## Zn4NiLa [P-6m2]
r²SCAN results
unsigned quadrupole coupling constant (QCC) of Ni: 3.85 MHz
position of the highest-frequency peak in the nickel NQR spectrum: 1.93 MHz

## PbInCrF6 [P-31c]
r2SCAN+U results
nearest-neighbour Cr–F distance: 1.93 Å
nearest-neighbour Pb–F distance: 2.50 Å
nearest-neighbour In–F distance: 2.64 Å

## gallium (Ga) [Cmce]
r²SCAN results
main component V_zz of the EFG tensor at Ga: -4.77 ×10²¹ V/m²
asymmetry parameter of the electric field gradient at Ga: 0.09
unsigned quadrupole coupling constant (QCC) of Ga: 19.7 MHz
position of the highest-frequency peak in the gallium NQR spectrum: 9.88 MHz
experimental value: field gradient asymmetry = 0.171 (for Ga, at 285 K, by nuclear quadrupole resonance), quadrupole coupling = 21.648 MHz (for Ga, for ⁶⁹Ga, at 285 K, by nuclear quadrupole resonance)

## Pt3Mg2O8 [C2/m]
r²SCAN results
calculated lowest direct energy gap with spin–orbit effects: 1.89 eV

## RhAg6F12 [R-3]
r²SCAN results
saturation magnetisation μ_0M_s: 0.13 T
spin polarisation at the Fermi level: -100 %

## LiGe3P3 [Pmc2_1]
r²SCAN results
electron DOS mass m_de: 0.35 mₑ
conduction band effective density of states N_c at 300 K: 5.2e+18 per cm³
energy separation to the next conduction band: 0.44 eV
hole effective mass m_p*: 0.49 mₑ
hole density-of-states effective mass: 0.58 mₑ
effective density of states for holes at T = 300 K: 1.1e+19 per cm³

## Hf3Mo2Pt [P-3m1]
r²SCAN results
average QTAIM charge of Hf: 1.33 e
average QTAIM charge of Mo: -0.92 e
average QTAIM charge of Pt: -2.16 e

## AsP2BrO8 [C2/m]
r²SCAN results
As 4s orbital occupancy per atom: 0.6
occupied As 4s band center relative to the valence band maximum: -13.30 eV
As 4p orbital occupancy per atom: 1.2
occupied As 4p band center relative to the valence band maximum: -9.43 eV
P 3p orbital occupancy per atom: 1.0
occupied P 3p band center relative to the valence band maximum: -6.81 eV

## Sr2Zn3In6 [P-62m]
r²SCAN results
Zn 3d orbital occupancy per atom: 10
barycentre of the filled part of the Zn 3d band referenced to the Fermi energy: -7.62 eV
In 5s orbital occupancy per atom: 1.3
barycentre of the filled part of the In 5s band referenced to the Fermi energy: -5.56 eV
In 5p orbital occupancy per atom: 2.6
barycentre of the filled part of the In 5p band referenced to the Fermi energy: -2.79 eV

## silver selenate (Ag2SeO4) [Fddd]
r²SCAN results
hole mass parallel to the c-axis: 3.5 mₑ
a-axis hole mass m_h,a: 3.5 mₑ
m*_h,b: 5.6 mₑ

## SnPbFr [P4/nmm]
r²SCAN results
CIELAB lightness: 67
color coordinate a*: -4
b* value: -7
chroma (C*_ab): 8

## AgCaSF [P4/nmm]
r²SCAN results
conduction-band effective mass: 0.41 mₑ